First-principles data

K3LiNb4O12 (R3m) was studied in PBEsol, where its atomic volume equals 13 Å³ per atom.
Within WC, In2SbAs (P-4m2, No. 115) is found to have an atomic volume of 32 Å³ per atom.
orthorhombic chromium orthovanadate (Cmcm, No. 63) was studied in PBEsol, where its atomic volume equals 11 Å³ per atom. Experimentally, it has a volume of 11.38 Å³/atom (diffraction).
pyrite-type SnO2 (Pa-3) was studied in SevenNet-0 (machine-learned potential), where its atomic volume equals 12 Å³ per atom. In the lab, SnO2 (P42/mnm) shows a volume of 11.92 Å³/atom (diffraction).
MoGeSi (I4mm, No. 107) was studied in r²SCAN+SOC, where its atomic volume equals 14 Å³ per atom.
vacancy-ordered double perovskite rubidium hexabromotellurate(IV) was studied in PBEsol, where its atomic volume equals 34 Å³ per atom.
Within PET-OMAD-S (machine-learned potential), LiSc2Pt (Fm-3m) is found to have an atomic volume of 17 Å³ per atom.
RuP (Pnma) was studied in PBEsol, where its atomic volume equals 13 Å³ per atom.
PtNi2 (I4/mmm, No. 139) was studied in PBEsol, where its atomic volume equals 12 Å³ per atom.
CoNi3GeSi3 (Pm) was studied in PET-OMat-S (machine-learned potential), where its atomic volume equals 12 Å³ per atom.
Within SevenNet-l3i5 (machine-learned potential), η-AuSn4 (Ccce, No. 68) is found to have an atomic volume of 26 Å³ per atom. As measured, AuSn4 (Aea2) has a volume of 24.84 Å³/atom (diffraction).
Within r²SCAN, NbVO5 (Cm, No. 8) is found to have an atomic volume of 13 Å³ per atom.